orthorhombic CoPd intermetallic (Pmma, orthorhombic), under 20 GPa by PBEsol+SOC => average DOS within approximately ±0.2 eV of the Fermi level 1.032 states/eV per atom, maximum local spin moment 1.828 μ_B, largest single-atom μ<sub>orb</sub> (magnitude) 0.081 μ_B; vs experiment: CoPd (alloy, Fm-3m) at ambient pressure: ordered moment 2 μB (for Co, neutron diffuse scattering)
orthorhombic Sr<sub>2</sub>LiAuIn<sub>4</sub> intermetallic (Amm2, orthorhombic) by DFT (LDA) => average DOS within approximately ±0.2 eV of the Fermi level 0.457 states/eV per atom
Ru2Ni2Cu2AlGa (P4mm) by DFT (r2SCAN) => average DOS within approximately ±0.2 eV of the Fermi level 0.973 states/eV per atom
Ru3Ir2Co2 (R-3m) by DFT (LDA) => average DOS within approximately ±0.2 eV of the Fermi level 1.264 states/eV per atom, spin polarization P close to the Fermi level -10.02 %, maximum local spin moment 1.272 μ_B
orthorhombic Pb<sub>3</sub>SeTe<sub>2</sub> (Cmmm, orthorhombic), under 6 GPa by hybrid DFT (HSE06) => average DOS within approximately ±0.2 eV of the Fermi level 0.322 states/eV per atom
SnGeSi4C4 (Cm), at 3 GPa by DFT (r2SCAN) => average DOS within approximately ±0.2 eV of the Fermi level 0.078 states/eV per atom
orthorhombic CuAg<sub>5</sub> intermetallic (Cmmm, orthorhombic) by MS0 (remark: doubtful: the k-mesh, or the interpolation on it, may be too coarse) => average DOS within approximately ±0.2 eV of the Fermi level 0.285 states/eV per atom
cubic ScHfAl<sub>4</sub> intermetallic (F-43m, cubic) by hybrid DFT (HSE06) => average DOS within approximately ±0.2 eV of the Fermi level 0.265 states/eV per atom
rhombohedral IrCo<sub>2</sub>Ni<sub>2</sub>Al<sub>5</sub> intermetallic (R3m, rhombohedral) by DFT (r2SCAN) => average DOS within approximately ±0.2 eV of the Fermi level 0.227 states/eV per atom, spin polarization P close to the Fermi level 46.70 %, maximum local spin moment 1.137 μ_B
rhombohedral VTe<sub>2</sub> (vanadium telluride) (R3m, rhombohedral), under 1.5 GPa by DFT (LDA) (remark: doubtful: differences from other cells or methods may come from unequal k-meshes, smearings or other settings) => average DOS within approximately ±0.2 eV of the Fermi level 0.866 states/eV per atom, spin polarization P close to the Fermi level -18.32 %, maximum local spin moment 0.481 μ_B
HfFe2 (Fd-3m) by HISS => average DOS within approximately ±0.2 eV of the Fermi level 0.226 states/eV per atom, spin polarization P close to the Fermi level 97.42 %, maximum local spin moment 3.031 μ_B
Pd2AuTe6 (P-31m) by LDA (VWN) => average DOS within approximately ±0.2 eV of the Fermi level 0.531 states/eV per atom
monoclinic ZrTeSe<sub>2</sub> (Pm, monoclinic), fixed ZrTeS<sub>2</sub> cell by DFT (LDA) => average DOS within approximately ±0.2 eV of the Fermi level 0.209 states/eV per atom
Zr3SeTe5 (P3m1) by r2SCAN+D3(BJ) => average DOS within approximately ±0.2 eV of the Fermi level 0.204 states/eV per atom
HfZr3Ni2Ge2Si2 (Cm), at 10 GPa by WC => average DOS within approximately ±0.2 eV of the Fermi level 0.559 states/eV per atom
PdAgCu3 (C2/c) by hybrid DFT (HSE06) => average DOS within approximately ±0.2 eV of the Fermi level 0.227 states/eV per atom